Computed values

Compound & Symmetry & Case & Theory & Remark & Valence band maximum below the vacuum level [eV] & experiment \\
\hline
In$_2$AlPAs$_2$ & Imm2 & (010) face, 12.5 Å slab & PBEsol & - & 4.99 & - \\
tin oxide (SnO$_2$) & P3$_1$21 & (0001) face, 12.5 Å slab & HSE06@PBE & - & 8.67 & SnO2 (rutile, P42/mnm): ionisation energy 8.5 eV \\
β-Ge$_3$N$_4$ & - & (0001) face, 6.2 Å slab & HSE06@PBE & - & 7.06 & - \\
indium aluminum antimonide (InAlSb$_2$) & P3m1 & (11$\bar{2}$0) face, 6.7 Å slab & HSE06@PBE & - & 5.24 & - \\
thenardite (Na$_2$SO$_4$) & - & (010) face, 9.8 Å slab & HSE03 & - & 7.72 & - \\
InGaS2 & R3m & sheet, 3 layers & PBE+D3 & doubtful & 6.25 & - \\
aluminum nitride (AlN) & P$\bar{6}$m2 & ultrathin sheet, thickness of 3 layers & PBE & - & 5.04 & AlN (P63mc): ionisation energy 9.5 eV (air-exposed epitaxial film, unchanged after sputter and anneal, synchrotron ARUPS) \\
ZnTe & F-43m & (110) surface, 8.7 Å film & PBE & - & 5.23 & ionisation energy 5.75 eV ((110) face) \\
Si$_3$C$_2$Ge & C222$_1$ & (110) face, 9.1 Å slab & PBEsol & - & 4.68 & - \\
gamma-GaSe & - & ultrathin sheet, thickness of 2 layers & HSE06@PBE & - & 5.87 & GaSe (phase not stated): ionisation energy 5.4 eV \\
rhombohedral LaGaO3 & R-3c & (11-20) surface, 8.4 Å film & PBE & - & 6.07 & - \\
InGaAlBSb$_4$ & Cm & (010) face, 4.3 Å slab & r2SCAN & - & 5.28 & - \\